Compound; Symmetry; Case; Theory; Result; measured
ZnIn2SiN4; I-42m; -; GW (G0W0 from r2SCAN); theoretical direct gap E_g,dir 2.283 eV; -
BaPtSeO6; P312; lattice parameters set to BaPtTeO6 values; MS1; theoretical direct gap E_g,dir 1.967 eV; -
CdZnTe2; R3m; +4.5% [1-100]/[0001] shear strain; DD-r2SCANH; theoretical direct gap E_g,dir 1.724 eV; -
TiGeO4; I-4m2; -2% equibiaxial strain in (001); hybrid DFT (HSE06); theoretical direct gap E_g,dir 4.345 eV; -
delafossite CuGaO2; R-3m; -; DFT-PBEsol; theoretical direct gap E_g,dir 1.650 eV; CuGaO2 (Pna21): optical gap = 1.47 eV (at an unstated temperature, by diffuse reflectance, on a powder)
MgHg2Zn3S6; P3m1; under 1.5 GPa pressure; evGW0@r2SCAN; theoretical direct gap E_g,dir 2.011 eV; -
BN (boron nitride); Fmm2; +1.5% [100]/[010] shear strain; evGW0@r2SCAN; theoretical direct gap E_g,dir 6.688 eV; BN (hexagonal layered, P63/mmc): smallest direct gap = 6.36 eV (film, 300 K, photocurrent excitation spectroscopy)
HfS2 (hafnium(IV) sulfide); R-3m; under 1.5 GPa pressure; optB88-vdW; theoretical direct gap E_g,dir 1.725 eV; -
In2AlN3; P3m1; under 15 GPa pressure; hybrid DFT (HSE06); theoretical direct gap E_g,dir 1.661 eV; -
Zn2SiGeSe6; R3; +1.5% uniaxial strain along [0001]; DD-r2SCANH; theoretical direct gap E_g,dir 1.211 eV; -
RbK2LaCl6; R3; -; M05; theoretical direct gap E_g,dir 7.271 eV; -
Mg2STe; R3m; +4.5% [1-100]/[0001] shear strain; HISS+SOC; theoretical direct gap E_g,dir 2.368 eV; -
CaSiTeO6; P-6c2; under uniaxial strain of +1.5% in the [0001] direction; hybrid DFT (HSE06); theoretical direct gap E_g,dir 5.636 eV; -
C2N2; Pbca; at 4 GPa; RS-DDH; theoretical direct gap E_g,dir 7.018 eV; -
SiO2 (silicon(IV) oxide); C2221; under 2 GPa pressure; DFT-PBEsol; theoretical direct gap E_g,dir 5.700 eV; SiO2 (P42/mnm) at ambient pressure: optical gap = 8.75 eV (single crystal, 290 K, optical absorption threshold)
CuAgB2S2Se2; C2; +0.8% equibiaxial strain in (010); DFT-PBEsol; theoretical direct gap E_g,dir 1.723 eV; -
MgCd2Te3; Cc; -; DFT (r2SCAN); theoretical direct gap E_g,dir 1.777 eV; -
YCd2SbO6; R3; on the lattice of YCd2AsO6; DD-RSH-CAM; theoretical direct gap E_g,dir 5.369 eV; -
Mg2PbZnSe4; I-42m; -; hybrid DFT (HSE06); theoretical direct gap E_g,dir 2.888 eV; -
Cd2HgSe3; P3m1; -; hybrid DFT (HSE06); theoretical direct gap E_g,dir 0.789 eV; -
K2InBiIBr5; P1; -; optB88-vdW; theoretical direct gap E_g,dir 1.427 eV; -
pyrochlore Lu2Ti2O7; Fd-3m; +1% uniaxial strain along [001], other dimensions held; DD-RSH-CAM; theoretical direct gap E_g,dir 5.479 eV; -
KTlInNbTe4; I222; -; hybrid DFT (HSE06); theoretical direct gap E_g,dir 1.611 eV; -
Ga2Hf2O7; C2/m; -; DD-r2SCANH; theoretical direct gap E_g,dir 5.611 eV; -
BaSO3; P21/m; on the lattice of BaSeO3; MGGAC; theoretical direct gap E_g,dir 5.404 eV; -
A-lanthanum sesquioxide; -; under uniaxial strain of +1.5% in the [1-100] direction; hybrid DFT (HSE06); "theoretical direct gap E_g,dir 5.411 eV; total energy per atom referenced to zero strain 0.894 meV/atom; uniaxial stress σ (positive in tension) 1.139 GPa"; La2O3 (C-form, Ia-3): optical gap = 5.6 eV (film, onset of strong absorption, UV absorption edge)
K2CN2; C2/m; -; hybrid DFT (HSE06); theoretical direct gap E_g,dir 4.460 eV; -
HgZnTe2; P-4m2; +3% biaxial strain in the (001) plane, other dimensions held; GW (G0W0 from r2SCAN); theoretical direct gap E_g,dir 0.592 eV; -
α-cristobalite GeO2; P41212; +2.25% uniaxial strain along [100]; hybrid DFT (HSE06); theoretical direct gap E_g,dir 5.523 eV; unstrained GeO2 (rutile, P42/mnm): optical gap = 5.35 eV (direct-allowed transition)
Ga3Al2P3As2; Imm2; on the lattice of In3Al2P3As2; DFT-PBEsol; theoretical direct gap E_g,dir 0.626 eV; -
MgCu2SiSSe3; Cm; -; HSE12; theoretical direct gap E_g,dir 2.597 eV; -
SrGeAs2O8; C2/m; -; QSGW; theoretical direct gap E_g,dir 7.277 eV; -